CuIn4AlS8 (P-42m) by GGA-PBEsol => V/N 23 Å³/atom
GeO2 (germanium dioxide) (Ima2), uniaxial [100] strain of +2% by GGA-PBEsol => V/N 19 Å³/atom [experiment: unstrained GeO2 (P42/mnm): volume = 9.21 Å³/atom (diffraction)]
TaRhCo4 (F-43m) by MACE-MPA-0 (machine-learned potential) => V/N 12 Å³/atom
Y3AuAl3Si2 (P-62m) by MS-PBEl => V/N 20 Å³/atom
Mo3N2 (R-3c) by r²SCAN+D3(BJ) => V/N 11 Å³/atom
Ba3In4O9 (R-3) by r²SCAN => V/N 15 Å³/atom
RbLi2VO4 (I-42m) by r²SCAN => V/N 13 Å³/atom
YScAg4 (C2/m) by GGA-PBEsol => V/N 19 Å³/atom
Ti3MoAl2C2 (P3m1) by HSE => V/N 13 Å³/atom
LaNi2Ge (R-3m) by vdW-DF2 => V/N 20 Å³/atom
Sn3AsO4F3 (R3) by SevenNet-l3i5 (machine-learned potential) => V/N 20 Å³/atom
Ba2Se3S (P1) by GGA-PBEsol => V/N 31 Å³/atom